compound & space group & system & measured & theory & remark & result \\
\hline
Y3ScO6 & R3 & - & - & DFT-LDA & doubtful & orientationally averaged effective hole mass (harmonic average) 2.646 m0 \\
YSc5In2N8 & R3m & under uniaxial strain of +1.5% in the [11-20] direction & - & DFT (r2SCAN) & - & volume per atom 12.2 A^3/atom \\
wurtzite AlP & - & (11-20) plane strained biaxially by -1.2% & unstrained AlP (F-43m): band gap = 2.45 eV (300 K, indirect absorption edge) & DFT (r2SCAN) & - & calculated band gap 2.05 eV \\
RuAl & P-6m2 & - & RuAl (Pm-3m): volume = 13.39 Å³/atom (diffraction) & DFT (PBEsol) & - & volume per atom 13.7 A^3/atom \\
ordered Ti0.5Hf0.5N & P-6m2 & - & - & DFT (PBEsol) & doubtful: it includes the strain energy of another functional's geometry & formation energy -1.75 eV/atom \\
NbPtSi2 & P4/mmm & - & - & r2SCAN+rVV10 & doubtful: it includes the strain energy of another functional's geometry & formation energy -0.43 eV/atom \\
Ta2NbMoP4 & P3m1 & - & - & DFT (PBEsol) & - & volume per atom 15.2 A^3/atom \\
Ge2N2O & Cmc21 & - & - & HSE06@PBE & - & calculated smallest valence-to-conduction band gap at the same k-point 4.123 eV \\
Ta3VS10 & Pm & at 5 GPa & - & DFT (PBE) & - & electronic density of states near the Fermi level (within about 0.4 eV) 0.327 states/eV per atom \\
ordered Sn0.25Ge0.75Se & Pm & shear strain of +2.25% between the [010] and [001] directions & - & HSE06@PBE & - & calculated smallest valence-to-conduction band gap at the same k-point 1.311 eV \\
Cd2MnZnTe4 & Cm & - & - & DFT (PBEsol) & - & electron effective mass 1.19 m0 \\
Gd2GaAl2 & Fdd2 & - & - & PBE+U & - & largest on-site spin moment 7.050 μB \\
FeCo3S8 & R-3 & (0001) plane strained biaxially by -1% & - & PET-OMat-S (machine-learned potential) & - & E(ε) − E(0) 2.341 meV/atom; average in-plane stress (σ_xx + σ_yy)/2 (tensile > 0) -2.769 GPa \\
PdCuTi4 & P4/mmm & - & - & MACE-MPA-0 (machine-learned potential) & - & single-crystal elastic constant C44 26.89 GPa; ν_H 0.397; speed of sound (longitudinal, polycrystalline) 4.604 km s⁻¹; transverse acoustic velocity v_T in polycrystalline form 1.902 km s⁻¹; θ_D^el 242.3 K \\
LiPdAl2 & Fm-3m & - & volume = 13.81 Å³/atom (diffraction) & DFT (PBE) & - & volume per atom 14.4 A^3/atom \\
ordered Cd0.5Zn0.5Te & P-4m2 & - & - & PET-OMat-S (machine-learned potential) & - & single-crystal elastic constant C44 23.67 GPa; ν_H 0.306; speed of sound (longitudinal, polycrystalline) 3.334 km s⁻¹; transverse acoustic velocity v_T in polycrystalline form 1.762 km s⁻¹; θ_D^el 183.1 K \\